DFT results

Compound; Symmetry; System; observed; Method; Theoretical lowest direct band-gap energy E_dir [eV]
BiCaO2I; Cmcm; -; -; HSE12; 4.446
AlGa3N4; R3m; -; AlGa3N4 (alloy, P63mc): band gap = 3.95 eV (film, 106 nm, 300 K, spectroscopic ellipsometry); HSE06 hybrid DFT; 3.441
TiS2I2; C2/m; sheet, 2 layers; -; r2SCAN+SOC; 0.965
Ba5Se4Te (100); Immm; thickness t = 4.7 Å; -; r2SCAN meta-GGA; 2.857
InCdTlBr6; -; (11-20)-oriented slab, ca. 10 Å thick, outermost bromine exchanged for chlorine; -; DFT (PBEsol); 2.888
TiZr2GeO8; Cmmm; -; -; r2SCAN+D3(BJ); 2.123
CdMg5S6; -; (010)-oriented slab, approx. thickness: 11 Å, orientation: {110} (parent cubic basis); -; HSE12s; 2.419
Na2CsH3 (010); Immm; thickness t = 9.5 Å; -; r2SCAN meta-GGA; 3.785
Sn2CaSe3; C2/m; -; -; r2SCAN meta-GGA; 0.868
NaSO2; P2/c; -; -; r2SCAN meta-GGA; 2.750
Sn5S6; C2/m; -; -; BEEF-vdW; 0.588
cadmium stannate; C2/m; -; -; HSE06 hybrid DFT; 1.984